Calculated properties

1. ZrVSi (zirconium vanadium silicide) (P4/nmm): DFT (r2SCAN) volume 16 Å³/atom; vs experiment: volume 16.41 Å³/atom (diffraction)